DFT results

With MACE-MPA-0 (machine-learned potential), we obtain for cubic GeTe [Fm-3m] a volume of 27.1 Å³ per atom. Experiment gives it a volume of 27.27 Å³/atom (diffraction).
Calculations on VWO4 [Cmmm] (5 GPa) with PBEsol yield a volume of 10.2 Å³ per atom.
With PET-OMAD-S (machine-learned potential), we obtain for RuIn3 [P42/mnm] (-3% uniaxial strain parallel to [001]) a volume of 21.8 Å³ per atom.
With MACE-MPA-0 (machine-learned potential), we obtain for ScAlN2 [Fd-3m] a volume of 10.0 Å³ per atom.
With PET-OMat-S (machine-learned potential), we obtain for LaNiLi [P-62m] a volume of 20.4 Å³ per atom.
With PBE, we obtain for CsNaCd8Bi6 [Pmmm] (+1.5% biaxial strain in the (001) plane) a volume of 33.8 Å³ per atom.
With LDA, we obtain for SnS2 [I4/m] (+1.5% uniaxial strain along [001]) a volume of 26.6 Å³ per atom.
With LDA, we obtain for rock-salt TiN [Fm-3m] a volume of 9.1 Å³ per atom. In the lab, TiN (Fm-3m) shows a volume of 9.49 Å³/atom (diffraction).